Calculated properties

With DFT-PBE, we obtain for NiCuAl2 [P4/mmm] a lowest optical phonon at the zone centre (negative if imaginary) of 145.1 cm⁻¹.
Calculations on Zr2SrCaO6 [P4/mmm] with rigid-ion Morse (force field) yield a lowest optical phonon at the zone centre (negative if imaginary) of -84.71 cm⁻¹.
Calculations on BNbO4 [I4_1/amd] with DFT (r2SCAN) yield a lowest optical phonon at the zone centre (negative if imaginary) of 150.4 cm⁻¹, a mean electronic relative permittivity of 5.465, a long-wavelength refractive index (mean over directions) of 2.338 and a birefringence (extraordinary less ordinary index) of -0.013.
Calculations on AlGaAsSb [P3m1] (1.5 GPa) with CHGNet 0.3.0 (machine-learned potential) yield a lowest optical phonon at the zone centre (negative if imaginary) of 28.88 cm⁻¹.
Calculations on WGe2O6 [C222] with PET-OMat-S (machine-learned potential) yield a lowest optical phonon at the zone centre (negative if imaginary) of -314.0 cm⁻¹.
With MACE-MPA-0 (machine-learned potential), we obtain for LaNaS2 [R-3m] a lowest optical phonon at the zone centre (negative if imaginary) of 108.2 cm⁻¹.
Experiment gives GeO2 (P3121) a refractive index of 1.735 (quartz) and a size of the birefringence of 0.04 (hexagonal). Experiment gives GeO2 (P42/mnm) an electronic permittivity of 4.1 (in the basal plane). With DFT (LDA), we obtain for α-quartz GeO2 [P3121] a lowest optical phonon at the zone centre (negative if imaginary) of 123.2 cm⁻¹, a mean electronic relative permittivity of 3.240, a long-wavelength refractive index (mean over directions) of 1.800 and a birefringence (extraordinary less ordinary index) of 0.035.
With PET-OMat-S (machine-learned potential), we obtain for ZnMgSeTe [Pmm2] (+1.5% isotropic strain within the (001) plane) a lowest optical phonon at the zone centre (negative if imaginary) of 58.45 cm⁻¹.
Calculations on TiSi2GeO8 [P-1] with MACE-MPA-0 (machine-learned potential) yield a lowest optical phonon at the zone centre (negative if imaginary) of 167.6 cm⁻¹.
With DFT-PBEsol, we obtain for WSO6 [P4mm] a lowest optical phonon at the zone centre (negative if imaginary) of -164.1 cm⁻¹, a mean electronic relative permittivity of 5.365 and a long-wavelength refractive index (mean over directions) of 2.316.
Calculations on Na2Mn2AsP [P4mm] with MACE-MPA-0 (machine-learned potential) (remark: not the ground state) yield a lowest optical phonon at the zone centre (negative if imaginary) of 121.8 cm⁻¹.
Calculations on ZnLiInS2 [I-4m2] with DFT-PBEsol yield a lowest optical phonon at the zone centre (negative if imaginary) of -29.39 cm⁻¹, a mean electronic relative permittivity of 8.567 and a long-wavelength refractive index (mean over directions) of 2.927.
With SevenNet-l3i5 (machine-learned potential), we obtain for HfSiO4 [F-43m] a lowest optical phonon at the zone centre (negative if imaginary) of 39.34 cm⁻¹.
With DFT-PBEsol, we obtain for ScInN2 [R-3m] a lowest optical phonon at the zone centre (negative if imaginary) of 133.3 cm⁻¹ and a mean electronic relative permittivity of 9.110.
Calculations on δ-AuSn [P63/mmc] (-4.5% biaxial strain in the (11-20) plane) with DFT-PBEsol yield a lowest optical phonon at the zone centre (negative if imaginary) of 42.10 cm⁻¹.
Calculations on MgSc2HfO6 [Imm2] with SevenNet-l3i5+D3(BJ) (machine-learned potential) yield a lowest optical phonon at the zone centre (negative if imaginary) of -145.7 cm⁻¹.
With PET-MAD-S 1.6 (machine-learned potential), we obtain for Nb2TaC3 [R32] (under uniaxial strain of +1.5% in the [0001] direction) a lowest optical phonon at the zone centre (negative if imaginary) of 139.7 cm⁻¹.
With MACE-MPA-0+D3(BJ) (machine-learned potential), we obtain for Al3InO6 [R3] a lowest optical phonon at the zone centre (negative if imaginary) of 170.1 cm⁻¹.
Calculations on Ag8NaK3 [P3m1] with PET-OMat-S (machine-learned potential) yield a lowest optical phonon at the zone centre (negative if imaginary) of 39.11 cm⁻¹.
Calculations on CuAu2Co [C2/m] with PET-OMat-S (machine-learned potential) yield a lowest optical phonon at the zone centre (negative if imaginary) of 82.53 cm⁻¹.
With GFN1-xTB (tight binding), we obtain for SiSn [R-3m] a lowest optical phonon at the zone centre (negative if imaginary) of 37.32 cm⁻¹.
Calculations on Hf2Zr4CN5 [P3m1] with SevenNet-0 (machine-learned potential) yield a lowest optical phonon at the zone centre (negative if imaginary) of 62.68 cm⁻¹.
Calculations on CaF2-type CoSi2 with DFT (LDA) yield a lowest optical phonon at the zone centre (negative if imaginary) of 346.2 cm⁻¹.
With PET-OMat-S+D3(BJ) (machine-learned potential), we obtain for ScSb3Se2Te4 [R3m] a lowest optical phonon at the zone centre (negative if imaginary) of 22.22 cm⁻¹.
Calculations on TaLuMg2O6 [P4/mmm] with DFT-PBEsol yield a lowest optical phonon at the zone centre (negative if imaginary) of -324.2 cm⁻¹.
Calculations on Cs2Pt3S2Se2 [Fmm2] (+3% uniaxial strain along [100], other dimensions held) with SevenNet-l3i5 (machine-learned potential) yield a lowest optical phonon at the zone centre (negative if imaginary) of 28.96 cm⁻¹.
Calculations on Ni6FeMn [P4/mmm] with PET-OMat-S (machine-learned potential) yield a lowest optical phonon at the zone centre (negative if imaginary) of 148.2 cm⁻¹.
With rigid-ion Morse (force field), we obtain for Zn3Mg4O7 [R-3m] (R-3m-ordered, unlike-pair fraction 43%) a lowest optical phonon at the zone centre (negative if imaginary) of 78.59 cm⁻¹.
With PET-OMat-S (machine-learned potential), we obtain for HgPbS2 [P3m1] a lowest optical phonon at the zone centre (negative if imaginary) of 15.96 cm⁻¹.
Calculations on wurtzite InAs [P6_3mc] with DFT-PBE yield a lowest optical phonon at the zone centre (negative if imaginary) of 38.29 cm⁻¹.
Calculations on TaSiC2 [P3m1] with PET-MAD-S 1.6 (machine-learned potential) yield a lowest optical phonon at the zone centre (negative if imaginary) of 181.0 cm⁻¹.
Calculations on a 2D sheet of HfSe2 (uniaxial strain of +1.6% in the sheet plane, transverse to the shortest primitive vector) with DFT-PBEsol yield a lowest optical phonon at the zone centre (negative if imaginary) of 96.75 cm⁻¹.